According to HSE06 hybrid DFT, orthorhombic InMoTe₂Br (space group Pca2₁) has a calculated minimum direct energy gap of 1.55 eV and a calculated band gap with SOC of 1.34 eV. According to HSE06+D3, tetragonal CuInSi₂P₄ (space group I4̄2m) has a heat of formation of -0.21 eV per atom. According to r2SCAN meta-GGA, tetragonal PbGd₂S₄(100) surface (space group I4̄2d) has an E_vac − E_VBM of 5.02 eV. At the HSE06, with r2SCAN's spin-orbit correction level, orthorhombic CdZn₂Ge₃As₂P₄ (space group Fdd2) shows a calculated energy gap of the photodiode's absorbing layer of 1.60 eV. At the Boltzmann equation in PET-MAD, on a structure that the potential relaxed and DFT didn't level, cubic Hf₂SiN₄ (space group Fd3̄m) (temperature: 300) shows a κC/(κP + κC) at room temperature (phonon BTE, ML potential) of 2.09 %, a MLIP-BTE ratio of four-phonon to total scattering for heat-conducting modes at room temperature of 7.0 %, a thermal-conductivity-weighted median phonon mean free path at room temperature from the BTE with a machine-learning interatomic potential of 110.8 nm, an aa component of the lattice thermal conductivity tensor at room temperature (phonon Boltzmann equation, ML interatomic potential) of 24.32 W m-1 K-1, a MLIP-BTE κl ∥ b at room temperature of 24.32 W m-1 K-1 and a lattice thermal conductivity along the c axis at room temperature (BTE, MLIP) of 24.32 W m-1 K-1. According to r2SCAN meta-GGA, cubic W₃Al(311) surface (space group Fm3̄m) has a surface energy of 2.89 J/m2. According to r2SCAN meta-GGA, orthorhombic BaPd₄Sb₃ (space group Cmcm) has an ω_max(Γ) without LO-TO splitting of 203 cm⁻¹, a lowest optic-mode frequency ω_opt,min of 10 cm⁻¹ and a frequency of Ba vibrating in phase with its periodic images of 74 cm⁻¹. According to r2SCAN meta-GGA, tetragonal PtZn₄ (space group I4/m) has a spin polarization of the current (negative for minority spin) of 0.00 %, a minimum plasma frequency over all directions of 6.34 eV, a max. eigenvalue of the ωp tensor of 6.68 eV, a ρλ product of 12.7 10⁻¹⁶ Ω m², a ρλ along the best axis of 12.3 10⁻¹⁶ Ω m² and a worst-axis ρλ product of 13.5 10⁻¹⁶ Ω m². At the r2SCAN meta-GGA level, YNiGa2 (space group Cmcm) (spin-orbit: if heavy) shows a lowest principal value of ρe-ph at room temperature from r2SCAN with any correction for spin-orbit interaction of 15.52 uOhm cm, a maximum-to-minimum directional resistivity ratio from r2SCAN with any spin-orbit coupling correction of 2.18, a phonon contribution to the resistivity at 77 K from Ziman's formula with the r2SCAN functional and any spin-orbit coupling (SOC) correction of 3.85 uOhm cm, a phonon-limited TCR at room temperature (r2SCAN, including any SOC correction) of 0.357 % per K, an electron Drude lifetime τD at room temperature from r2SCAN, with spin–orbit correction if any of 13.4 fs and a r2SCAN plasma energy including any spin-orbit correction of 4.00 eV. At the HSE06 hybrid DFT level, rhombohedral PbSnO₃ (space group R3̄) shows a calculated band gap of 4.11 eV. When PbSnO3 (Fd-3m) is measured, the band gap is 2.8 eV (powder, UV-vis diffuse reflectance). At the r2SCAN+U level, rhombohedral ZnCr(BO₃)₂ (space group R3̄) shows a B0 of 181 GPa. At the full matrix elements in PBEsol, on HSE06's bands level, rhombohedral KIrTe₂ (space group R3̄m) (carriers: electrons) shows an electron mobility μe (full matrix elements) of 540 cm²/Vs. According to rev-vdW-DF2, rhombohedral NOF₃ (space group R3m) has a heat of formation of -0.59 eV per atom. According to r2SCAN+U, hexagonal LiLuMo₃O₈(101̄0) surface (space group P6₃mc) has an E_vac − E_VBM of 5.06 eV. At the r2SCAN, from the Fermi surface level, cubic Ca₃SnBr₃ (space group Pm3̄m) shows an average plasma frequency of 2.29 eV. According to r2SCAN+rVV10, rhombohedral ThMo₆Te₃Se₅ (space group R3) has a heat of formation of -0.69 eV per atom. According to r2SCAN+rVV10, orthorhombic Cs₄Li₂WNiAs₄ (space group I222) has a B0 of 25 GPa. According to r2SCAN+U, 2H-CuFeO₂ (space group P6₃/mmc) has a calculated band gap of 1.41 eV. In experiments on CuFeO2 (R-3m), the band gap is 1.15 eV (optical). According to Boltzmann equation in PET-MAD, on a structure that the potential relaxed and DFT didn't, tetragonal MgZnS₂ (space group P4̄m2) (temperature: 300) has a κC/(κP + κC) at room temperature (phonon BTE, ML potential) of 0.33 %, a MLIP-BTE ratio of four-phonon to total scattering for heat-conducting modes at room temperature of 8.6 %, a thermal-conductivity-weighted median phonon mean free path at room temperature from the BTE with a machine-learning interatomic potential of 111.0 nm, an aa component of the lattice thermal conductivity tensor at room temperature (phonon Boltzmann equation, ML interatomic potential) of 23.16 W m-1 K-1, a MLIP-BTE κl ∥ b at room temperature of 23.16 W m-1 K-1 and a lattice thermal conductivity along the c axis at room temperature (BTE, MLIP) of 16.81 W m-1 K-1. According to DFT (PBEsol), orthorhombic Rb₃Cu₅Se₅ (space group C222₁) (wavelength: 2480, thickness: 10) has a reflectance contrast between polarisations at 2480 nm of 66 points. According to r2SCAN meta-GGA, cubic K₂NbSbO₆(100) surface (space group Fm3̄m) has a surface energy of 1.05 J/m2. According to G0W0@r2SCAN, rhombohedral Sr₆HoSc(BO₃)₆ (space group R3̄) (remark: 4f levels left out) has a minimum direct gap from r²SCAN-based G₀W₀ of 8.12 eV and a r2SCAN-based G0W0 direct–fundamental gap difference of 0.05 eV. According to r2SCAN meta-GGA, rhombohedral Zr₆TiN₆H₂ (space group R3m) has a mass density of 6.77 g/cc, a formation energy with respect to competing phases of 41 meV atom⁻¹, a cohesive energy of the solid of 6.46 eV per atom and a density of states at the Fermi level of 0.15 per eV per atom. According to r2SCAN, with independent particles, orthorhombic Ta₅Sn₂Ge (space group Cmcm) has an Im(ñ) of the film at 193 nm of 2.39, a film refractive index at 193 nm of 2.17 and a thickness for OD 3 at 193 nm of 44 nm. At the r2SCAN meta-GGA level, the (0001) surface of W3Be4C5 (space group P-6m2) shows a surface energy of 1.51 J/m2. According to r2SCAN meta-GGA, Hf3ZrO8 (space group Pnnn) has an ε(0) of 93.8. According to r2SCAN+U, monoclinic VO(AsO₄) (space group C2) has a heat of formation of -1.81 eV per atom. At the Boltzmann equation in r2SCAN level, Tl2AgGa3Al4S12 (space group P1) shows a relative coherence contribution to the lattice thermal conductivity at room temperature (r2SCAN) of 22 %, a κph anisotropy ratio (max/min, 300 K, r2SCAN-BTE) of 2.96, a κ_lat along the lowest-conductivity axis (T = 300 K, BTE, r²SCAN) of 0.47 W m-1 K-1, a r2SCAN average phonon linewidth-to-frequency ratio at room temperature of 2.3 % and a direction-averaged lattice contribution to the thermal conductivity at room temperature from Boltzmann transport theory at the r2SCAN level of 0.82 W m-1 K-1. At the r2SCAN+rVV10 level, Cd4SeS3 (space group R3m) shows a modulus of rigidity of 16 GPa and a tensile modulus of 43 GPa. According to r2SCAN+rVV10, chalcopyrite TlAgS₂ has a volume per atom of 25.3 Å3/atom. According to r2SCAN meta-GGA, triclinic NaCa₃Gd₄Ti₃Ta₄NbO₂₈(101) surface (space group P1) has a surface energy of 1.31 J/m2. According to r2SCAN meta-GGA, hexagonal SrNd₃Te₄ (space group P6₃mc) has a B0 of 53 GPa.